orpiment (As2S3) (P21/c), uniaxial strain ∥ [001]: -1.2% by r2SCAN+D3(BJ) → volume 23 Å3/atom; vs observed: unstrained As2S3 (P21/c): volume 23.38 Å³/atom (diffraction)
hexagonal Sc2Co3Fe (P63/mmc) by SevenNet-l3i5 (machine-learned potential) → second-order elastic constant C44 28.74 GPa, isotropic Poisson ratio (VRH) 0.358, v_L (polycrystal) 5.074 km s⁻¹, transverse elastic wave velocity in the polycrystal 2.385 km s⁻¹, Debye temperature from elastic constants 334.3 K
Hf4CrN4 (I4/m) by DFT (r2SCAN) → theoretical density 12.54 g/cm3, ⟨d_NN⟩ 2.164 Å, lattice parameter a 6.953 Å, unit-cell edge length c 4.505 Å, ⟨d⟩ from the Cr site to its 4 NNs 2.168 Å
monoclinic Ba3Sr2CaPd3Ag3 (C2) by DFT (PBEsol) → volume 29 Å3/atom
Hf2V3Cu (R-3m) by AM05 → mean density of states in a window of roughly ±0.2 eV centred on E_F 1.119 states/eV per atom
Fe3Mo (Pm-3n), on the lattice of CrFe3 by PET-OMat-S (machine-learned potential) → v_L (polycrystal) 6.147 km s⁻¹, transverse elastic wave velocity in the polycrystal 3.068 km s⁻¹, Debye temperature from elastic constants 451.2 K
Ni2Pd4Cu3Sn3 (P3m1) by PET-OMat-S (machine-learned potential) (remark: without LO-TO splitting) → highest optical phonon frequency at Γ 208 1/cm
tetragonal Fe5PbAl4 (P4/mmm) by DFT (LDA) → mean density of states in a window of roughly ±0.2 eV centred on E_F 1.150 states/eV per atom, spin polarization around the Fermi energy -68.56 %, largest local magnetic moment (spin contribution) 2.102 μB
tetragonal YGe2 (I41/amd), biaxially strained by +2% in the (001) plane by PET-OMat-S (machine-learned potential) → volume 23 Å3/atom
tetragonal ZnGa6Al (P4/mmm), pressure: 10 GPa by OFR2 → computed band gap E_g 0.0 eV
tetragonal CaCrRh2 (P4/mmm), pressure: 9 GPa by OFR2 → mean density of states in a window of roughly ±0.2 eV centred on E_F 0.620 states/eV per atom, average v_F 3.856 10⁵ m/s, spin polarization around the Fermi energy 29.52 %, largest local magnetic moment (spin contribution) 2.089 μB
rhombohedral ordered ScAs0.5Sb0.5 (R-3m), biaxially strained by +0.75% in the (10-10) plane by DFT (PBEsol) → volume 22 Å3/atom
rhombohedral Cd5SSeTe3 (R3m), lattice parameters set to Hg5SSeTe3 values by GW (G₀W₀@r2SCAN) → computed band gap E_g 1.0 eV
LiNbO3-type MgTiO3 (R3c) by PET-MAD-S 1.6 (machine-learned potential) → volume 10 Å3/atom; vs observed: MgTiO3 (R-3): volume 10.25 Å³/atom (diffraction)
monoclinic CsCrSb2S7 (C2) by DFT (LDA) (remark: doubtful: it includes the strain energy of another functional's geometry) → ΔH_f -0.4 eV/atom
monoclinic Mg2Cd2ZnS5 (Cm) by DFT (PBEsol) → volume 23 Å3/atom
ZrTa2Fe3 (P4/mmm) by DFT (LDA) → magnetic moment per atom 0.3 μB/atom
orthorhombic Au7Cu (Fmmm) by hybrid DFT (HSE06) → ΔH_f 0.0 eV/atom
BaAg2SnTeS2Se (P1) by DFT (PBEsol) → volume 27 Å3/atom
post-aragonite CaCO3 (Pmmn), pressure: 2 GPa by DFT (r2SCAN) → lattice parameter a 4.935 Å, b 4.857 Å, unit-cell edge length c 4.287 Å, theoretical density 3.235 g/cm3, ⟨d_NN⟩ 1.517 Å, d_min(C–first shell) 1.281 Å; vs observed: CaCO3 (R-3c) at ambient pressure: density 2.7 g/cm³ (298 K)
orthorhombic GaSF (Amm2) by TPSS → computed band gap E_g 2.5 eV
trigonal TaTi2SiC4 (P3m1) by hybrid DFT (HSE06) (remark: doubtful: it includes the strain energy of another functional's geometry) → ΔH_f -0.2 eV/atom
B19 TiPd (Pmma), +0.5% uniaxial strain along [001] by DFT (r2SCAN) → mean density of states in a window of roughly ±0.2 eV centred on E_F 1.034 states/eV per atom, average v_F 3.247 10⁵ m/s, E_strain 0.147 meV atom⁻¹, uniaxial stress σ (positive in tension) 0.859 GPa
monoclinic C3IN (P21/m), pressure: 3 GPa by HSE06+D3 (remark: doubtful) → hole effective mass (harmonic mean over directions) 2.661 m₀
tetragonal U2Pt2Sn (P4/mbm) by DFT (LDA) → magnetic moment per atom 0.7 μB/atom
hexagonal Ti2CSb (P63/mmc) by DFT (r2SCAN) → mean density of states in a window of roughly ±0.2 eV centred on E_F 0.659 states/eV per atom, VRH shear modulus G 57.80 GPa, Hill-averaged Young's modulus 153.0 GPa, second-order elastic constant C11 208.1 GPa, second-order elastic constant C12 151.6 GPa, second-order elastic constant C13 85.59 GPa
RbKBa2Sb2 (P-6m2), on the lattice of CsKBa2Sb2 by DFT (r2SCAN) → computed band gap E_g 0.8 eV
monoclinic LaZnHfAs3 (P21/m), uniaxial strain ∥ [001]: -1.2% by hybrid DFT (HSE06) → mean density of states in a window of roughly ±0.4 eV centred on E_F 0.084 states/eV per atom
SiGeO4 (Cmmm) by DFT (r2SCAN) → volume 9 Å3/atom
cubic Li2PtF6 (Fm-3m) by hybrid DFT (HSE06) → computed E_g (direct) 4.791 eV
C6H2B2Cl2Se4 (P-1), -3% biaxial strain in the (001) plane by r2SCAN+D3(BJ) → electron effective mass m* 1.13 m₀
rhombohedral Ni3InSnS2 (R-3m), biaxially strained by -1.5% in the (0001) plane by DFT (PBEsol) → volume 15 Å3/atom